Calculated properties

[PBEsol+DMFT at 600 K, paramagnetic] Cr3O5 (space group C2/c), double counting: following, kelvin: 600: DMFT bandgap Eg in the PM phase = 0.0 eV, max. long-lived local moment mz (DMFT, PM phase) = 2.7 μ_B, largest equal-time local moment along one axis in DMFT = 2.94 μ_B
[PBEsol+DMFT at 600 K with a fixed double counting, paramagnetic] VNi2Sb3 (space group Cmcm), double counting: fixed, kelvin: 600: DMFT bandgap Eg in the PM phase = 0.0 eV, DMFT mass enhancement = 1.8, γ_DMFT per f.u. = 15.3 mJ/(mol K²), max. long-lived local moment mz (DMFT, PM phase) = 1.1 μ_B, largest equal-time local moment along one axis in DMFT = 2.21 μ_B
[PBEsol+DMFT at 600 K, paramagnetic] NiAlF6 (space group R-3), double counting: following, kelvin: 600: DMFT bandgap Eg in the PM phase = 4.2 eV, max. long-lived local moment mz (DMFT, PM phase) = 2.8 μ_B, largest equal-time local moment along one axis in DMFT = 2.86 μ_B
[PBEsol+DMFT at 600 K, paramagnetic] α-Sr2VO4 (space group I4/mmm), double counting: following, kelvin: 600: DMFT bandgap Eg in the PM phase = 0.0 eV, DMFT mass enhancement = 2.4, γ_DMFT per f.u. = 32.3 mJ/(mol K²), max. long-lived local moment mz (DMFT, PM phase) = 0.8 μ_B, largest equal-time local moment along one axis in DMFT = 1.56 μ_B; vs experimental value: Sr2VO4 (I4/mmm): band gap = 0.2 eV (film, optical conductivity)